First-principles data

DFT-PBEsol gives Rb2PdAgF6 (I4/mmm) (remark: without LO-TO splitting) a highest optical phonon frequency at Γ of 479 1/cm.
DFT-PBEsol predicts that the (100) surface plane of NiAl$_5$ (C2/m) (6.7 Å thick film) has a density of states within about 0.2 eV of the Fermi energy of 0.481 states/eV per atom.
DFT-PBE gives Sn2PbMg3Se6 (C2/m) (remark: doubtful) an ε(0) of 69.5.
PBE+D3(BJ) gives Nb2Br5Cl3 (Cm) a cell volume per atom of 27.3 Å³ per atom.
In experiments on Te (P3121), the volume is 33.94 Å³/atom (diffraction). DFT-PBE predicts that Te (C2) has a cell volume per atom of 35.0 Å³ per atom.
DFT (LDA) predicts that the (100) surface plane of Ir$_3$Rh (I4/mmm) (5.7 Å thick film) has a density of states within about 0.2 eV of the Fermi energy of 1.298 states/eV per atom.
PET-OMat-S (machine-learned potential) gives a sheet of 2H-WS$_2$ (layer count 1) (remark: doubtful: it includes the strain energy of another functional's geometry) a heat of formation of -0.83 eV/atom.
PET-MAD-S 1.6 (machine-learned potential) predicts that AuInSn (I4mm) has a cell volume per atom of 23.0 Å³ per atom.
DFT-PBEsol gives the point defect Ni$_\text{Al}$ (next to 1 As and 3 Sb) in ordered AlAs$_{0.5}$Sb$_{0.5}$ (R3m) (substituted fraction x = 1/14) a unit-cell parameter a of 4.113 angstrom, a unit-cell edge length c of 20.85 angstrom, a mean dopant–neighbour distance over the 4 closest atoms of 2.407 angstrom and an atomic volume change ΔΩ/Ω$_0$ of -2.284 %.
r²SCAN+rVV10 predicts that a sheet of InGaS2 (P-3m1) (1 layer) has an effective mass of electrons of 0.23 mₑ.
MEAM (force field) gives Fe$_2$Co (Cmme) a cell volume per atom of 11.5 Å³ per atom.
HSE06@PBE gives a sheet of Sb2S3 (C2/m) (2 layers) a conduction band minimum below the vacuum level of 4.58 eV.
DFT-PBEsol gives the (110) surface plane of TiNbSi$_4$ (F222) (8.3 Å thick film) a surface energy of 2.65 J/m^2.
In experiments on Fe0.5Ni0.5 (alloy, Fm-3m), the ordered moment is 2.6 μB (for Fe, neutron diffraction and magnetometry). DFT-PBE gives NiFe (P2/m) a density of states within about 0.2 eV of the Fermi energy of 0.815 states/eV per atom, a spin polarisation of the electronic states near the Fermi level of -60.01 % and a highest spin moment of any atom of 2.651 μ_B.
DFT-PBE predicts that the (100) surface of Ga4AlP5 (Imm2) (5.8 Å film) has a conduction band minimum below the vacuum level of 4.95 eV.
DFT-PBE predicts that the (001) surface plane of ordered Zr$_{0.2}$Ti$_{0.8}$N (I4/m) (6.5 Å thick film) has a surface energy of 1.20 J/m^2.
DFT (LDA) predicts that InAuSn$_8$ (C222) has a heat of formation of -0.04 eV/atom.
DFT-r2SCAN gives the neutral point defect V$_\text{F}$ in ScF$_3$ (Pm$\bar{3}$m) (32 atoms per supercell) a mean radial shift ⟨Δr⟩ of the defect's first neighbours (negative if inward) of -0.036 angstrom and a greatest distance moved by any host atom of 0.059 angstrom.
DFT-PBEsol predicts that the neutral point defect V$_\text{Zn}$ (site 5 of 5) in ordered Mg$_{0.375}$Zn$_{0.625}$S (Pm) (32-site supercell, all Δμ = 0 relative to the elemental phases) has an E$_f$ of 4.30 eV.
SevenNet-0 (machine-learned potential) predicts that the point defect N$_\text{O}$ (next to 1 Sn and 1 Zr) in Ba$_2$ZrSnO$_6$ (P4/mmm) (substituted fraction x = 1/24) has a ΔE$_{sub}$ of 4.98 eV.
In the lab, CrSb2 (loellingite, Pnnm) shows a density of 7.24 g/cm³. DFT-PBE gives CuAl2-type CrSb$_2$ a unit-cell parameter a of 6.517 angstrom, a unit-cell edge length c of 5.752 angstrom, a ρ$_{calc}$ of 8.034 g cm⁻³, an avg. NN distance r$_{NN}$ of 2.842 angstrom and a smallest interatomic separation of 2.842 angstrom.
DFT-PBE predicts that the neutral point defect Sn$_\text{Ge}$ in ordered Sn$_{0.5}$Ge$_{0.5}$ (P6$_3$mc) (Ge-rich environment, 36 atoms per supercell) has an E$_f$ of 0.02 eV.
DFT-PBEsol predicts that the (110) surface of half-Heusler LiInSn (F-43m) (7.1 Å film) has a surface energy of 0.55 J/m^2.
r²SCAN+D3(BJ) gives a sheet of GeCrTe$_3$ (R$\bar{3}$) (2-layer) an avg. NN distance r$_{NN}$ of 2.584 angstrom, a z$_{max}$ − z$_{min}$ of the atomic positions of 10.41 angstrom and an average spacing between neighboring layers of 6.949 angstrom.